{"formula": "ordered Mg0.5Zn0.5S0.5Se0.5", "sg": "Pmm2", "case": "(010) biaxial strain, ε_∥ = +2.4%, ε_⊥ = 0", "xc": "PW91", "mean electron effective mass [electron masses]": 0.17}
{"formula": "wurtzite AlN", "sg": "P63mc", "case": "-0.75% biaxial strain in the (0001) plane", "xc": "PW91", "mean electron effective mass [electron masses]": 0.31}
{"formula": "zinc blende beryllium sulfide", "case": "ε = +2.4% along [111], all other strain components zero", "xc": "LDA", "mean electron effective mass [electron masses]": 0.36}
{"formula": "rock salt sodium chloride", "sg": "Fm-3m", "case": "at 6 GPa", "xc": "revPBE", "mean electron effective mass [electron masses]": 0.39}
{"formula": "wurtzite ZnO", "sg": "P63mc", "xc": "AM05", "mean electron effective mass [electron masses]": 0.15, "experiment": "electron mass 0.3 m_e"}
{"formula": "hexagonal lithium phosphide", "sg": "P63/mmc", "xc": "PBEsol", "mean electron effective mass [electron masses]": 0.29}
{"formula": "Al2GaBN4", "sg": "I-42m", "case": "(100)-plane biaxial strain: +0.8%", "xc": "rVV10", "mean electron effective mass [electron masses]": 0.41}
{"formula": "antifluorite Rb2Se", "sg": "Fm-3m", "case": "-0.75% biaxial strain in the (001) plane", "xc": "revTPSS", "mean electron effective mass [electron masses]": 0.34}
{"formula": "cubic barium chloride", "sg": "Fm-3m", "case": "at 4 GPa", "xc": "PBEsol+D3", "mean electron effective mass [electron masses]": 0.37}
{"formula": "ordered Sc0.5Al0.5N", "sg": "R3m", "xc": "PBE", "mean electron effective mass [electron masses]": 1.85}
{"formula": "TiSiO4", "sg": "I-4", "case": "on the lattice of GeSiO4", "xc": "LAK", "remark": "doubtful", "mean electron effective mass [electron masses]": 4.29}
{"formula": "lithium cyanamide", "sg": "I4/mmm", "case": "at 9 GPa", "xc": "PW91", "mean electron effective mass [electron masses]": 0.68}
{"formula": "PbCd3F8", "sg": "Pm-3m", "xc": "GLLB-SC", "mean electron effective mass [electron masses]": 2.15}
{"formula": "ordered Ge0.5Si0.5C", "sg": "P-4m2", "case": "under uniaxial strain of -1% in the [001] direction", "xc": "mBJ+SOC", "mean electron effective mass [electron masses]": 0.33}
{"formula": "antifluorite sodium selenide", "sg": "Fm-3m", "case": "at 1 GPa", "xc": "PBE", "mean electron effective mass [electron masses]": 0.24}
{"formula": "ordered Ga0.25Al0.75N", "sg": "I-42m", "case": "(100)-plane biaxial strain: -4.5%", "xc": "PBE", "remark": "doubtful", "mean electron effective mass [electron masses]": 0.39}